According to hybrid DFT (HSE06), the (100) surface of Cd3STe2 (Imm2) (11.1 Å film) has a calculated E_g^dir of 2.176 eV. At the SCAN+rVV10 level, a (100)-oriented ordered In0.5Al0.5S surface (I4/mcm, No. 140) (3.9 Å thick) shows a calculated E_g^dir of 0.502 eV. According to HSE06+D3, a 2D sheet of RhClI2 (C2/m, No. 12) (1L nanosheet) has a calculated E_g^dir of 2.535 eV. According to r²SCAN+D3(BJ)-ATM, a (010)-oriented Mg2CdO3 surface (Cc, No. 9) (15.1 Å thick) has a calculated E_g^dir of 2.290 eV. At the hybrid DFT (HSE06) level, a (100)-oriented Si2CGe surface (Fmm2, No. 42) (12.2 Å thick) shows a calculated E_g^dir of 1.497 eV. According to HSEsol, a (010)-oriented InSb3Se6 surface (P2_1/m, No. 11) (6.1 Å thick) (remark: doubtful) has a calculated E_g^dir of 0.730 eV. At the r²SCAN+D3(BJ) level, a 2D sheet of ScInS3 (Cmc2_1, No. 36) (2L) shows a calculated E_g^dir of 2.252 eV. According to rVV10, a 2D sheet of ordered In0.5Ga0.5S0.5Te0.5 (R3m, No. 160) (2L) has a calculated E_g^dir of 0.739 eV. At the HISS level, a (010)-oriented ordered Cd0.4Zn0.6S surface (Cm, No. 8) (3.9 Å thick) shows a calculated E_g^dir of 3.973 eV. At the sX-LDA level, the (010) surface of Cd4ZnSe2Te3 (Imm2) (4.4 Å film) shows a calculated E_g^dir of 2.217 eV. At the hybrid DFT (HSE06) level, Mg2Si (Fm-3m) shows a calculated E_g^dir of 2.572 eV. As measured, it has a smallest direct gap of 2.17 eV (roughly, at 77 K, by reflectivity). According to hybrid DFT (HSE06), Cs2In2As2O (C2/m, No. 12) has a calculated E_g^dir of 1.651 eV. At the DFT-LDA level, Ca4O3F2 (C2/m, No. 12) shows a calculated E_g^dir of 4.006 eV. At the hybrid DFT (HSE06) level, a (001)-oriented RbTlAu2I4 surface (I222, No. 23) (13.0 Å thick) shows a calculated E_g^dir of 3.883 eV. At the DFT (r2SCAN) level, a (100)-oriented ordered In0.8Al0.2As surface (I-4, No. 82) (19.0 Å thick) shows a calculated E_g^dir of 1.148 eV. At the HSE12s+SOC level, a (010)-oriented Al2B2N3As surface (Cm, No. 8) (4.0 Å thick) (remark: doubtful: a label or description may not fit the structure that was computed) shows a calculated E_g^dir of 1.861 eV. At the DFT (PBEsol) level, a (010)-oriented slab of Tl4InI5 (around 10 angstroms thick, outermost indium swapped out for sodium) shows a calculated E_g^dir of 1.953 eV. At the GAM level, Ba4SnF10 (I4/m, No. 87) shows a calculated E_g^dir of 4.842 eV. At the HISS level, a (010)-oriented NiSiSe surface (Pca2_1, No. 29) (11.4 Å thick) shows a calculated E_g^dir of 1.062 eV. According to DFT-LDA, YTeBr (Pmmn, No. 59) has a calculated E_g^dir of 1.274 eV. According to BEEF-vdW, ordered PbSe0.8Te0.2 (Immm, No. 71) has a calculated E_g^dir of 0.452 eV. According to hybrid DFT (HSE06), silver tetrathioarsenate (Pmn2_1, No. 31) has a calculated E_g^dir of 1.651 eV. According to vdW-DF3-opt1, a (010)-oriented ordered CdS0.75Te0.25 surface (Cm, No. 8) (4.2 Å thick) has a calculated E_g^dir of 2.220 eV. According to hybrid DFT (HSE06), a (100)-oriented ordered CdSn0.5Ge0.5As2 surface (I-42m, No. 121) (8.8 Å thick) has a calculated E_g^dir of 0.338 eV. At the HSE12 level, Sc2InN3 (Pmmn) shows a calculated E_g^dir of 2.500 eV. According to hybrid DFT (HSE06), the (11-20) surface of SrHOI (P63mc) (6.3 Å film) has a calculated E_g^dir of 4.770 eV. According to mBEEF, ordered Hg0.25Zn0.75S0.25Te0.75 (Amm2, No. 38) has a calculated E_g^dir of 0.492 eV. At the hybrid DFT (HSE06) level, InGa2Al3P6 (C2, No. 5) shows a calculated E_g^dir of 2.404 eV and a harmonic mean of the directional hole effective masses of 0.298 m_e. At the hybrid DFT (HSE06) level, a (11-20)-oriented ordered Mg0.25Cd0.75Se0.25Te0.75 surface (P3m1, No. 156) (6.8 Å thick) shows a calculated E_g^dir of 2.665 eV. According to hybrid DFT (HSE06), a (110)-oriented ordered PbS0.25Se0.5Te0.25 surface (P4/mmm, No. 123) (6.2 Å thick) has a calculated E_g^dir of 1.507 eV. At the hybrid DFT (HSE06) level, ordered In0.8Ga0.2As (I-4, No. 82) shows a calculated E_g^dir of 0.513 eV and a harmonic mean of the directional hole effective masses of 0.074 m_e. Experimentally, In0.8Ga0.2As (alloy, zinc blende, F-43m) has a band gap of 0.55 eV (film, 77 K, photoluminescence). At the hybrid DFT (HSE06) level, the (110) surface of YTaO4 (I41md) (4.9 Å film) shows a calculated E_g^dir of 5.947 eV. When bulk YTaO4 (C2/c) is measured, the optical gap is 5.0 eV (single crystal, absorption edge from Tauc plots of polarized transmittance).